Computed values

C₄N₄S₃(011) surface (space group Pbcn, #60); r2SCAN+rVV10; surface energy 0.19 J/m2
Cr2Si9C9P4 (space group R3m); DFT (r2SCAN); bulk modulus 205 GPa
RbFrS (space group P6̄2m, #189); rev-vdW-DF2; density 5.01 g/cm³; energy above competing phases 13 meV/atom
CrV2Te3 (space group P6322); r2SCAN+rVV10; formation energy -0.52 eV/atom
AlSiC2 (space group P-3m1), neutral Si vacancy, Si-rich; DFT (r2SCAN); formation energy 3.87 eV
Sb₂O₅ (space group C2/c, #15); DFT (r2SCAN); volume 11.5 Å³/atom; vs experiment: volume = 11.37 Å³/atom (diffraction)
CdBeSi₂As₄ (space group I4̄, #82); DD-r2SCANH with spin-orbit coupling; computed band gap 1.77 eV
Ge₃As₂P (space group C2/m, #12); r2SCAN+rVV10; formation energy -0.04 eV/atom
CrSiO₃ (space group Pnma, #62); r2SCAN+U; formation energy -2.55 eV/atom
CaO₂H₂ (space group P3̄m1, #164); r2SCAN+rVV10; shear modulus 25 GPa; Young's modulus 63 GPa; vs experiment: shear modulus = 20.9 GPa (single crystal, Brillouin scattering), Young's modulus = 38 GPa
PaLaB₄C₂ (space group R3̄m, #166); DFT (r2SCAN); formation energy -0.58 eV/atom
Sn₁₃Ge₄ (space group Fd3̄m, #227); DFT (r2SCAN); volume 36.8 Å³/atom